DFT results

Calculations on Cr6SiAs in Pm-3 with MACE-MPA-0 (machine-learned potential) yield a longitudinal speed of sound in a polycrystal of 7.195 km/s, a transverse speed of sound in a polycrystal of 4.053 km/s and an elastic Debye temperature of 594.5 K.

Calculations on Co3Mn in Pm-3m with MEAM (force field) yield a longitudinal speed of sound in a polycrystal of 5.778 km/s, a transverse speed of sound in a polycrystal of 2.916 km/s and an elastic Debye temperature of 435.5 K.

With MACE-MPA-0 (machine-learned potential), we obtain for LuTl3 in Pm-3m a longitudinal speed of sound in a polycrystal of 2.438 km/s, a transverse speed of sound in a polycrystal of 1.165 km/s and an elastic Debye temperature of 130.9 K.

With PET-OMat-S (machine-learned potential), we obtain for gamma′-Ni3Ti a longitudinal speed of sound in a polycrystal of 6.307 km/s, a transverse speed of sound in a polycrystal of 3.405 km/s and an elastic Debye temperature of 499.0 K.

When V3Si (Pm-3n) is measured, the longitudinal speed of sound is 7.12 km/s (by ultrasound), the transverse speed of sound is 3.819 km/s (ultrasonic) and the Debye temperature is 501 K (calorimetric). Calculations on A15 V3Si in Pm-3n with SevenNet-l3i5 (machine-learned potential) yield a longitudinal speed of sound in a polycrystal of 6.585 km/s, a transverse speed of sound in a polycrystal of 3.046 km/s and an elastic Debye temperature of 433.9 K.

Calculations on PtMn3 in Pm-3m (on the lattice of PtNi3) with MACE-MPA-0 (machine-learned potential) yield a longitudinal speed of sound in a polycrystal of 5.138 km/s, a transverse speed of sound in a polycrystal of 3.081 km/s and an elastic Debye temperature of 440.6 K.

In experiments on Fe (Im-3m), the longitudinal speed of sound is 5.81 km/s (polycrystal, 300 K). In experiments on Fe (cubic), the transverse speed of sound is 3.23 km/s (0 K). In experiments on Fe (α, bcc, Im-3m), the Debye temperature is 467 K. Calculations on γ-Fe with PET-OMat-S (machine-learned potential) (remark: not the ground state) yield a longitudinal speed of sound in a polycrystal of 5.144 km/s, a transverse speed of sound in a polycrystal of 3.325 km/s and an elastic Debye temperature of 498.8 K.

With PET-OMat-S (machine-learned potential), we obtain for Ru3Mo in Pm-3m a longitudinal speed of sound in a polycrystal of 6.346 km/s, a transverse speed of sound in a polycrystal of 3.454 km/s and an elastic Debye temperature of 472.9 K.

Calculations on rock-salt LaP in Fm-3m with DFT (LDA) yield a longitudinal speed of sound in a polycrystal of 5.279 km/s, a transverse speed of sound in a polycrystal of 3.041 km/s and an elastic Debye temperature of 337.7 K.

With PET-OMat-S (machine-learned potential), we obtain for rock-salt MgSe a longitudinal speed of sound in a polycrystal of 5.383 km/s, a transverse speed of sound in a polycrystal of 3.198 km/s and an elastic Debye temperature of 382.9 K.

Calculations on ZrNi3 in Pm-3m with EAM (force field) yield a longitudinal speed of sound in a polycrystal of 4.904 km/s, a transverse speed of sound in a polycrystal of 2.532 km/s and an elastic Debye temperature of 360.7 K.

With MACE-MPA-0 (machine-learned potential), we obtain for Ba3NP in Pm-3m (keeping the Sr3NP lattice) a longitudinal speed of sound in a polycrystal of 4.522 km/s, a transverse speed of sound in a polycrystal of 2.278 km/s and an elastic Debye temperature of 256.1 K.

With PET-MAD-S 1.6 (machine-learned potential), we obtain for SnNF in F-43m a longitudinal speed of sound in a polycrystal of 5.919 km/s, a transverse speed of sound in a polycrystal of 2.964 km/s and an elastic Debye temperature of 435.1 K.

Calculations on TaAlPb2O6 in Fm-3m with MACE-MPA-0 (machine-learned potential) yield a longitudinal speed of sound in a polycrystal of 5.363 km/s, a transverse speed of sound in a polycrystal of 2.908 km/s and an elastic Debye temperature of 415.7 K.

Calculations on KTe2O6 in Fd-3m with MACE-MPA-0 (machine-learned potential) yield a longitudinal speed of sound in a polycrystal of 6.016 km/s, a transverse speed of sound in a polycrystal of 3.294 km/s and an elastic Debye temperature of 433.2 K.

With DFT-PBE, we obtain for rock-salt GeSe in Fm-3m a longitudinal speed of sound in a polycrystal of 4.574 km/s, a transverse speed of sound in a polycrystal of 2.799 km/s and an elastic Debye temperature of 324.0 K.

Experimentally, PbTe (Fm-3m) has a longitudinal speed of sound of 2900 m/s, or 2.9 km/s (NaCl type), a transverse speed of sound of 1600 m/s, or 1.6 km/s (NaCl type) and a Debye temperature of 135.9 K (diffraction, average of cation and anion sublattice values from atomic displacements, laboratory powder XRD). Calculations on rock-salt PbTe in Fm-3m with PET-OMAD-S (machine-learned potential) yield a longitudinal speed of sound in a polycrystal of 2.816 km/s, a transverse speed of sound in a polycrystal of 1.543 km/s and an elastic Debye temperature of 159.0 K.

With PBEsol+D3(BJ), we obtain for Sr3NBi in Pm-3m a longitudinal speed of sound in a polycrystal of 4.270 km/s, a transverse speed of sound in a polycrystal of 2.679 km/s and an elastic Debye temperature of 293.9 K.

Calculations on L12 TiPt3 in Pm-3m with SevenNet-l3i5 (machine-learned potential) yield a longitudinal speed of sound in a polycrystal of 4.418 km/s, a transverse speed of sound in a polycrystal of 2.060 km/s and an elastic Debye temperature of 277.4 K.

Calculations on Mo6CoCu in Pm-3 with MACE-MPA-0 (machine-learned potential) yield a longitudinal speed of sound in a polycrystal of 6.286 km/s, a transverse speed of sound in a polycrystal of 3.059 km/s and an elastic Debye temperature of 415.6 K.

In the lab, ScN (Fm-3m) shows a Debye temperature of 721 K. Calculations on B1 ScN with MACE-MPA-0 (machine-learned potential) yield a longitudinal speed of sound in a polycrystal of 9.809 km/s, a transverse speed of sound in a polycrystal of 6.204 km/s and an elastic Debye temperature of 899.9 K.

With SevenNet-0 (machine-learned potential), we obtain for AlCoMnNb in F-43m a longitudinal speed of sound in a polycrystal of 6.044 km/s, a transverse speed of sound in a polycrystal of 2.815 km/s and an elastic Debye temperature of 397.4 K.

Calculations on inverse perovskite PbBa3O with DFT-PBE (remark: doubtful) yield a longitudinal speed of sound in a polycrystal of 3.364 km/s, a transverse speed of sound in a polycrystal of 2.059 km/s and an elastic Debye temperature of 206.9 K.

Calculations on pyrite-type PdS2 with MACE-MPA-0 (machine-learned potential) (remark: doubtful: the cell is unstable against strain in DFT) yield a longitudinal speed of sound in a polycrystal of 4.087 km/s, a transverse speed of sound in a polycrystal of 1.817 km/s and an elastic Debye temperature of 235.8 K.